Computed values

According to LAK, Hf (hafnium) (P6/mmm) has a cell volume per atom of 23 Å³/atom. When Hf (P63/mmc) is measured, the volume is 22.35 Å³/atom (diffraction). According to GFN1-xTB (tight binding), W4GaS8 (F-43m) (under biaxial strain of +0.75% in the (001) plane) has a cell volume per atom of 18 Å³/atom. According to r²SCAN, InAuNiSn (P3m1) has a cell volume per atom of 20 Å³/atom. At the GGA-PBE level, Ge2ZrTiO6 (Amm2) shows a cell volume per atom of 14 Å³/atom.